First-principles data

AM05 predicts that Al2 Cu1 Ni1 Ru1 (space group I4mm, No. 107) has a calculated electronic band gap of 0.00 eV.

hybrid DFT (HSE06) gives Al1 La1 Sn1 (space group P6₃/mmc, No. 194) a calculated electronic band gap of 0.00 eV.

HISS gives Al1 As4 Ga6 P3 (space group R3m, No. 160) a calculated electronic band gap of 2.13 eV.

In the lab, YInO3 (P63cm) shows a band gap of 3.8 eV (powder, diffuse reflectance edge). DD-PBE0 gives YInO₃ (yttrium indate) (space group Cm, No. 8) a calculated electronic band gap of 4.32 eV.

evGW0@r2SCAN gives Sr₂GeO₄ (strontium orthogermanate) (space group P2₁/m, No. 11) (at a pressure of 4 GPa) a calculated electronic band gap of 6.48 eV.

DFT (PBEsol) predicts that NiSnO₃ (nickel(II) stannate) (space group R3̄, No. 148) has a calculated electronic band gap of 0.56 eV.

r2SCAN+D3(BJ)-ATM predicts that Br1 S1 Sb2 Sc1 Se3 (space group Cm, No. 8) has a calculated electronic band gap of 1.46 eV.

mTASK predicts that As4 Mg1 Sn2 Zn1 (space group I4̄, No. 82) (+2% biaxial strain in (100), no Poisson relaxation) has a calculated electronic band gap of 1.03 eV.

DFT (r2SCAN) predicts that O6 Pt1 Sr1 Te1 (space group P312, No. 149) has a calculated electronic band gap of 2.72 eV.

DFT (r2SCAN) gives Nb1 Rh2 (space group Cmcm, No. 63) a calculated electronic band gap of 0.00 eV.

DSH predicts that O4 Pt1 Sn1 (space group I4₁md, No. 109) has a calculated electronic band gap of 3.47 eV.

hybrid DFT (HSE06) gives YAlWO6 (space group P312) a calculated electronic band gap of 4.55 eV.

TASK gives B2 Ga1 In1 N4 (space group I4̄2m, No. 121) (uniaxial [001] strain of +0.8%) a calculated electronic band gap of 2.75 eV.

In experiments on SiO2 (hexagonal, P3121), the band gap is 8.9 eV (direct). hybrid DFT (HSE06) gives beta-cristobalite silicon(IV) oxide (space group I4̄2d, No. 122) a calculated electronic band gap of 7.71 eV.

DFT (r2SCAN) predicts that MgSnF₆ (magnesium hexafluorostannate) (space group Fm3̄m, No. 225) (at a pressure of 4 GPa) has a calculated electronic band gap of 6.41 eV.

hybrid DFT (HSE06) gives Hg7 Se5 Te2 (space group R3m, No. 160) a calculated electronic band gap of 0.00 eV.

B3LYP gives Fe1 Te1 Ti1 (space group F4̄3m, No. 216) a calculated electronic band gap of 2.31 eV.

hybrid DFT (HSE06) predicts that Al1 Cu1 Hg2 Se4 (space group I4̄2m, No. 121) has a calculated electronic band gap of 0.90 eV.

optB88-vdW gives La2 O9 Si1 Ti2 (space group C2/m, No. 12) a calculated electronic band gap of 2.85 eV.

HISS predicts that Ag2 Br4 Fe1 (space group Cmmm, No. 65) (remark: doubtful: the cells may be in different spin or electronic states, so their differences needn't come from the stated change) has a calculated electronic band gap of 3.02 eV.

HISS+SOC gives Ba2ZnO2BrCl (space group Cm) a calculated electronic band gap of 6.12 eV.

LC-ωPBE+SOC gives Al1 Cu2 In1 O4 (space group C2/m, No. 12) a calculated electronic band gap of 7.90 eV.

DFT (PBEsol) predicts that Fr1 In1 Se2 (space group R3̄m, No. 166) has a calculated electronic band gap of 0.85 eV.

hybrid DFT (HSE06) predicts that In2 Mg6 Ru1 (space group P6̄2m, No. 189) has a calculated electronic band gap of 0.00 eV.

DFT (LDA) predicts that Hf₂Se (dihafnium selenide) (space group P6₃/mmc, No. 194) has a calculated electronic band gap of 0.00 eV.

DD-r2SCANH+SOC predicts that Ba3 O9 Sc4 (space group R3, No. 146) (lattice parameters set to Ba₃Y₄O₉ values) has a calculated electronic band gap of 5.79 eV.

HISS+SOC predicts that Y3Li2Ag (space group P4/mmm) has a calculated electronic band gap of 0.00 eV.

GW (G0W0@PBEsol) gives Se3 Te1 W2 (space group P3m1, No. 156) (+3% biaxial strain in (0001), no Poisson relaxation) a calculated electronic band gap of 0.80 eV.

HISS predicts that Ti3N2 (space group R-3m) (on the lattice of Hf3N2) has a calculated electronic band gap of 0.00 eV.

r2SCAN0 gives Al1 P1 Se1 Zn1 (space group R3m, No. 160) (+2.4% isotropic strain within the (0001) plane) a calculated electronic band gap of 3.72 eV.

DFT (LDA) gives O2 S1 Si1 Zn1 (space group Pmc2₁, No. 26) (at a pressure of 4 GPa) a calculated electronic band gap of 1.73 eV.

Measurements on ZrAl3 (tetragonal, I4/mmm) at ambient pressure find a band gap of 0 eV (a metal, no gap). DFT (PBEsol) gives cubic zirconium trialuminide (at a pressure of 3 GPa) a calculated electronic band gap of 0.00 eV.